DFT results

Crystal; Symmetry; Case; Functional; Remark; Result; measured
Fe5NiO8; R-3m; +1% equibiaxial strain in (0001), other strain components zero; PBE; not the ground state; "spin polarisation in the vicinity of the Fermi level -21.00 %; maximum atom-resolved spin moment 3.845 Bohr magnetons; average in-plane stress (tensile positive) 2.617 GPa"; -
EuPd2Ge2; P4/nmm; -1.5% biaxial strain in the (110) plane; PBE; -; "maximum atom-resolved spin moment 6.483 Bohr magnetons; energy relative to the unstrained structure 2.781 meV per atom; average in-plane stress (tensile positive) -1.305 GPa"; -
GaAl2N3; Cm; +3% [100] uniaxial strain; PBE; -; "d_max from Al to its first coordination shell 1.947 angstrom; mean transverse normal strain -0.695 %"; -
WAl4; I4/m; (100) in-plane biaxial strain of +1.2%; PBE; doubtful: the cells may differ in a second way, such as a distortion that only some of them made, so their differences needn't come from the stated change; volume per atom 15.5 Å³/atom; -
ZrTiN2; P4/mmm; +2.25% equibiaxial strain in (100), other strain components zero; r2SCAN; -; "density of states within about 0.2 eV of the Fermi energy 0.443 states/eV per atom; Fermi-surface average of vF 6.955 10⁵ m/s; energy relative to the unstrained structure 21.40 meV per atom; average in-plane stress (tensile positive) 13.24 GPa"; -
Ga3AlP4; P3m1; -; LDA; -; volume per atom 20.1 Å³/atom; -
MnBr2 (manganese dibromide); C2/m; +4.5% [010]/[001] shear strain; LDA; -; magnetic moment per atom 0.00 μ_B/atom; -
As2Se3 (arsenic(III) selenide); C2/m; (100) in-plane biaxial strain of +3%; HSE06@PBE; -; computed min. direct gap 0.997 eV; unstrained As2Se3 (phase not stated): smallest direct gap = 2.2 eV (single crystal, optical absorption and photoconduction)
Mg6CdFeO8; P4/mmm; (001) in-plane biaxial strain of +1%; PBE; -; "maximum atom-resolved spin moment 3.552 Bohr magnetons; energy relative to the unstrained structure 0.936 meV per atom; average in-plane stress (tensile positive) 2.011 GPa"; -
Li2MnFeO4; P2; +1.5% [010] uniaxial strain; PBEsol; -; magnetic moment per atom 0.00 μ_B/atom; -
vacancy-ordered double perovskite Cs2SnCl6; Fm-3m; +2% biaxial strain in the (001) plane; PBE; -; computed min. direct gap 2.659 eV; unstrained Cs2SnCl6 (Fm-3m): optical gap = 4.66 eV (diffuse reflectance)
rhombohedral KNbO3; R3m; +2% biaxial strain in the (0001) plane, other dimensions held; LDA; -; computed band gap 2.16 eV; -